Simulation summary

We ran r²SCAN+rVV10 on 2H-aluminum phosphide and found that its mean atomic volume is 20.5 Å^3/atom.
When CuI with 35% CuBr, doped with 10^17.5 cm⁻³ Li, grown at 250 °C with anion share 1 is calculated with HSE (33% exact exchange) with PBEsol spin-orbit shift, the acceptor level measured from the valence-band edge is 0.181 eV.
When hexagonal La5Sb3Br [#193] is calculated with r²SCAN+rVV10, the theoretical band gap is 0.00 eV.
We ran PET-MAD on tetragonal LiLaSnSb(111) [#129] and found that its ETS for NH3 dissociation (relaxed and evaluated with an ML potential) is 0.10 eV, its ΔE_ads of undissociated NH3 (relaxed and computed with an ML potential) is -1.07 eV and its dissociative adsorption energy of NH3 with fragments on neighboring sites, relaxed and evaluated with a machine-learned potential is -0.69 eV.
When rhombohedral Sc2In2Ti3N4 [#166] is calculated with r2SCAN, the heat of formation is -1.54 eV atom⁻¹.
When tetragonal Ba3Ta2O7 [#139] is calculated with r2SCAN, the heat of formation is -3.09 eV atom⁻¹.
When rhombohedral Na2TeBr6 [#148] is calculated with r2SCAN, the electron DOS mass is 4.89 m_e, the electron effective mass in the lightest direction is 1.16 m_e, the heaviest principal electron mass is 3.16 m_e, the energy of the next band above the CBM at the same k-point, relative to the CBM is 0.29 eV, the valence-band DOS effective mass is 10.81 m_e and the minimum eigenvalue of the hole effective-mass tensor is 5.56 m_e.
We ran VASP (PBEsol) with Borisov's relation on Al–0.3 at.% Y alloy (200 nm grain size, Σ5(310) GBs) and found that its solute retained in the grain interiors is 0.236 at%, its energy of segregation is -1.34 eV and its log₁₀ of the lifetime τ in hours is 3.61.
We ran HSE06 on tetradymite-type Bi2Te2Se [#166] and found that its theoretical band gap is 0.76 eV. Experiment gives it a band gap of 0.3 eV (kawazulite, rhombohedral tetradymite-type, single crystal, 295 K, infrared reflectance with Kramers-Kronig analysis).
We ran an estimate of Eu²⁺'s light (r²SCAN+U ΔSCF and a learned potential's force constants) on orthorhombic calcium azide (Ca(N3)2) [#70] and found that its estimated ΔE_Stokes(Eu²⁺) is 0.77 eV and its estimated Eu²⁺ emission bandwidth at 300 K is 363 meV.
We ran r²SCAN broken-symmetry total energies on 3C-SiC:NV⁻ (2.7% C-13, 2% Si-29) at an applied strain of (+2, +2, +2)% and found that its E(S=0) − E(S=1) is 0.19 eV.
When YZrSi2 [Pmmn] is calculated with r2SCAN, the heat of formation is -0.88 eV atom⁻¹.